Calculated properties

## Pd2HfIn (space group Fm-3m)
revTPSS results
net magnetic moment μ: 0.00 μ_B/atom

## rhombohedral LaIr$_3$ (space group R$\bar{3}$m)
LAK results
net magnetic moment μ: 0.00 μ_B/atom

## spinel ZnCr$_2$Se$_4$
r²SCAN0 results
net magnetic moment μ: 0.86 μ_B/atom
observed: saturation moment per atom = 0.82 μB (spinel, in a saturating field, 5 K, magnetometry)

## rock-salt VN
DFT-r2SCAN results
remark: in its own antiferromagnetic order
net magnetic moment μ: 0.00 μ_B/atom

## tetragonal EuIr$_2$Si$_2$ (space group I4/mmm)
vdW-DF3-opt2 results
net magnetic moment μ: 1.35 μ_B/atom

## B2 CoAl (space group Pm-3m)
HSEsol results
remark: in its own antiferromagnetic order
net magnetic moment μ: 0.00 μ_B/atom

## Ru2VSi (space group Fm-3m)
rVV10 results
remark: in its own antiferromagnetic order
net magnetic moment μ: 0.00 μ_B/atom

## cubic La$_3$S$_4$ (space group I$\bar{4}$3d)
LAK results
net magnetic moment μ: 0.10 μ_B/atom

## triclinic La$_4$Cu$_6$MnS$_{10}$ (space group P$\bar{1}$)
DFT-r2SCAN results
remark: in its own antiferromagnetic order
net magnetic moment μ: 0.00 μ_B/atom

## CuCd(SeO3)2 (space group P21/c)
r²SCAN0 results
remark: in its own antiferromagnetic order
net magnetic moment μ: 0.00 μ_B/atom

## 1T-VSe$_2$
SCAN results
net magnetic moment μ: 0.36 μ_B/atom

## lawrencite (FeCl2) (space group R-3m)
vdW-DF3-opt2 results
remark: in its own antiferromagnetic order
net magnetic moment μ: 0.00 μ_B/atom
observed: saturation moment per atom = 1.467 μB (single crystal, in a saturating field, 4.2 K, saturation magnetisation above the metamagnetic transition)

## V2CAs (space group P63/mmc)
r²SCANh results
net magnetic moment μ: 0.00 μ_B/atom

## Sc3CrO6 (space group R-3)
PBE+U results
net magnetic moment μ: 0.30 μ_B/atom

## CoBr2 (space group P-3m1)
vdW-DF2 results
remark: in its own antiferromagnetic order
net magnetic moment μ: 0.00 μ_B/atom

## CeVO4 (space group I41/amd)
r²SCAN0 results
remark: in its own antiferromagnetic order
net magnetic moment μ: 0.00 μ_B/atom

## GdRh2 (space group Fd-3m)
DFT (LDA) results
net magnetic moment μ: 2.34 μ_B/atom
observed: saturation moment per atom = 2.27 μB (cubic Laves)

## tetragonal Zr$_2$Co (space group I4/mcm)
DFT (LDA) results
net magnetic moment μ: 0.00 μ_B/atom

## rhombohedral VCl$_3$ (space group R$\bar{3}$)
r²SCAN+D4 results
remark: in its own antiferromagnetic order
net magnetic moment μ: 0.00 μ_B/atom

## C15 YFe$_2$ (space group Fd$\bar{3}$m)
rev-vdW-DF2 results
net magnetic moment μ: 0.98 μ_B/atom
observed: saturation moment per atom = 0.97 μB

## L12 TaRh3 (space group Pm-3m)
BLYP results
net magnetic moment μ: 0.00 μ_B/atom

## GdFeO3 (space group Pnma, no. 62)
r²SCAN+U results
remark: in its own antiferromagnetic order
net magnetic moment μ: 0.00 μ_B/atom
observed: saturation moment per atom = 0.0098 μB (orthoferrite, in a saturating field, weak ferromagnetic moment of canted antiferromagnet)

## NaVSi$_2$O$_6$ pyroxene
BEEF-vdW results
remark: in its own antiferromagnetic order
net magnetic moment μ: 0.00 μ_B/atom

## pyrite-type RhSe2 (space group Pa-3)
revPBE+D3 results
net magnetic moment μ: 0.00 μ_B/atom